Simulation summary

Fe<sub>2</sub>Co<sub>2</sub>Pd (space group No. 107) (biaxially strained by +2.25% in the (100) plane) was studied in PET-OMat-S (machine-learned potential), where its strain energy E<sub>s</sub> equals 7.730 meV/atom and its average in-plane normal stress (+ tensile, − compressive) equals 4.545 GPa. Within DFT (PBEsol), Au<sub>2</sub>PdIn (space group No. 123) (biaxially strained by -2% in the (001) plane) is found to have a lowest optical phonon frequency at Γ (imaginary shown as negative) of 69.37 1/cm. AgIn (space group No. 187) (+0.75% axial strain in the [11-20] direction) was studied in r2SCAN meta-GGA, where its lowest optical phonon frequency at Γ (imaginary shown as negative) equals 68.70 1/cm. Within DFT (PBE), PSe<sub>2</sub>F (space group No. 38) is found to have a volume per atom of 28 Å^3/atom. Within PBE+D3(BJ), Al3B5Sb8 (space group P3m1) is found to have a N(E) within ~0.4 eV of E<sub>F</sub> of 0.365 states/eV per atom. Within SevenNet-l3i5 (machine-learned potential), Pb<sub>2</sub>MgS<sub>2</sub>Se (space group No. 164) (biaxially strained by +2% in the (0001) plane) is found to have a lowest optical phonon frequency at Γ (imaginary shown as negative) of 38.77 1/cm. Within DFT (PBE), Pd3Ni3GeSi2 (space group P-6) is found to have a calculated band gap of 0.0 eV. ordered BeI<sub>1.25</sub>Br<sub>0.75</sub> (space group No. 1) (at 1 GPa) was studied in PBE+D3(BJ) (remark: doubtful), where its conduction-band effective mass equals 0.49 mₑ. YZn5 (space group P6/mmm) was studied in DFT (PBEsol), where its ρ<sub>calc</sub> equals 7.120 g/cm^3, its average nearest-neighbor distance equals 2.627 angstrom, its lattice parameter a equals 5.215 angstrom, its c-axis lattice parameter equals 4.117 angstrom and its Y-site bond length averaged over the 18 nearest neighbours equals 3.218 angstrom. Experimentally, it has a = 5.185, c = 4.382 Å (diffraction). ZrPtSe<sub>4</sub> (space group No. 10) was studied in PET-OMAD-S+D3(BJ) (machine-learned potential), where its ΔE<sub>f</sub> equals -0.8 eV/atom. Fe<sub>4</sub>Co<sub>3</sub>Pt (space group No. 65) was studied in DFT (PBEsol), where its volume per atom equals 12 Å^3/atom. Within DFT (PBE), ordered Ba<sub>0.5</sub>Ca<sub>0.5</sub>NbO<sub>3</sub> (space group No. 123) (lattice parameters set to SrCaNb<sub>2</sub>O<sub>6</sub> values) is found to have a N(E) within ~0.2 eV of E<sub>F</sub> of 0.233 states/eV per atom. Cu<sub>3</sub>V<sub>2</sub>Sb<sub>4</sub> (space group No. 194) (-1.5% axial strain in the [1-100] direction) was studied in RPBE, where its volume per atom equals 20 Å^3/atom. Within DFT (PBEsol), ordered Ga<sub>0.5</sub>Al<sub>0.5</sub>As<sub>0.5</sub>P<sub>0.5</sub> (space group No. 8) is found to have a m<sub>h</sub>* (harmonic average over directions) of 0.225 mₑ. Ga<sub>2</sub>AlN<sub>3</sub> (space group No. 44) was studied in DFT (PBEsol), where its volume per atom equals 11 Å^3/atom. Within PET-OMat-S (machine-learned potential), CsCl-type cobalt aluminide (remark: without LO-TO splitting) is found to have a highest optical phonon frequency at Γ of 326 1/cm. ordered MoSSe<sub>0.5</sub>Te<sub>0.5</sub> (space group No. 156) (biaxially strained by +0.5% in the (0001) plane) was studied in PBE+rVV10L (remark: doubtful), where its conduction-band effective mass equals 0.71 mₑ. Within PBE+D3(BJ), gold(I) bromide (space group No. 138) (-4.5% strain along the [100] axis, no transverse cell relaxation) is found to have an average nearest-neighbor distance of 2.492 angstrom, a minimum first-shell distance around Br of 2.492 angstrom and a maximum first-shell Br–neighbour separation r<sub>max</sub> of 2.492 angstrom. manganese (space group No. 229) was studied in DFT (PBEsol), where its bulk modulus B equals 243 GPa. When Mn (I-43m) is measured, the bulk modulus is 124 GPa (compressibility). Within DFT (PBE), cubic SrVO<sub>3</sub> (at 12 GPa) is found to have a volume per atom of 11 Å^3/atom. Measurements on SrVO3 (Pm-3m) at ambient pressure find a volume of 11.32 Å³/atom (diffraction). Within DFT (PBEsol), ordered In<sub>0.8</sub>Al<sub>0.2</sub>P (space group No. 160) (+1% axial strain in the [0001] direction) is found to have a m<sub>h</sub>* (harmonic average over directions) of 0.169 mₑ, a strain energy E<sub>s</sub> of 0.853 meV/atom and a uniaxial stress (tension positive) of 1.139 GPa. C3Hf3N8 (space group Imm2) was studied in PET-OMAD-S (machine-learned potential), where its volume per atom equals 10 Å^3/atom. Ca<sub>3</sub>ZnO<sub>4</sub> (space group No. 187) was studied in rigid-ion Morse (force field), where its volume per atom equals 16 Å^3/atom. Within DFT-LDA, NaInGeS<sub>4</sub> (space group No. 173) (at 2 GPa) is found to have a calculated band gap of 1.0 eV.